Simulation summary

Compound  Symmetry  Case  Functional  Remark  Static dielectric constant  measured
CsRbH2  P4/mmm, tetragonal  -  PBEsol  -  13.2  -
GaAl3P4  Pmm2, orthorhombic  -1.5% biaxial strain parallel to (100)  GAM  -  10.0  -
RbMg4PAs2  P4/mmm  -  PBEsol  doubtful  14.8  -
Al6SbAs5  R3, rhombohedral  -  PBEsol  -  12.0  -
SrRuO3 (monostrontium ruthenate)  P21/m, monoclinic  -  PBEsol  doubtful  17.0  -
K3Cl2Br  P-3m1, trigonal  -  PBEsol  -  5.3  -
Y3NbO7  Pnma  -  PBEsol  -  25.3  -
PbGeSeO6  P312, trigonal  -  PBEsol  -  18.8  -
LaTlS2  R-3m, rhombohedral  -  PBEsol  -  22.5  -
AgF2H  R-3m, rhombohedral  +2% equibiaxial strain in (0001), other strain components zero  PBEsol  -  8.4  -
AgCd2AlSe4  I-42m  -  PBEsol  doubtful  10.7  -
NaSc2AsO6  R3, rhombohedral  -  PBEsol  -  14.2  -
SrHOBr  P63mc, hexagonal  -  PBEsol  -  7.0  -
Cd5SeTe4  I-4, tetragonal  -  PBEsol  doubtful  12.5  -
ScWN3  R3c, rhombohedral  -  PBEsol  -  83.8  -
SrSi4O9  C2  -  PBEsol  -  9.4  -
CsKCa2Sb2  P4mm, tetragonal  -  PBEsol  -  12.9  -
B2PAs  R3m, rhombohedral  +2.4% biaxial strain parallel to (10-10)  PBEsol  -  9.8  -
LuAgMo2O8  P-3m1, trigonal  -  PBEsol  -  9.8  -
scheelite-type NaO4I  I41/a  -  PBEsol  -  9.3  static permittivity 6.3 (scheelite structure, polycrystal, 298 K)
monoclinic Ba2BiSbO6  -  -  PBEsol  -  28.6  -
CaLa2SiO6  R-3, rhombohedral  -  PBEsol  -  24.2  -
MgNbFeAl  F-43m, cubic  -  PBEsol  doubtful  68.8  -
LuF3  Pm-3m  -  PBEsol  -  6.4  LuF3 (Pnma): static permittivity 16.11 (along c, 295 K, polarized infrared reflectance)
Ga2Al4AsP5  P3m1, trigonal  -  PBEsol  -  11.5  -
tetragonal double perovskite Cs2AgAuCl6  -  +1.6% uniaxial strain parallel to [001]  PBEsol  doubtful  13.9  -
MgLu2SiO6  R-3, rhombohedral  -  PBEsol  -  25.1  -
RbYbS2  P63/mmc, hexagonal  -  PBEsol  -  11.8  -
Cu3AuS2  R32, rhombohedral  -  SG4  -  18.9  -
NaLiNb2S4  P-3m1, trigonal  -  r²SCAN+D3(BJ)  -  12.9  -
La3NbO7  Pnma  -  PBEsol  -  31.9  -
Mg2Pb2S3Se  Cmm2, orthorhombic  -  PBEsol  doubtful  10.3  -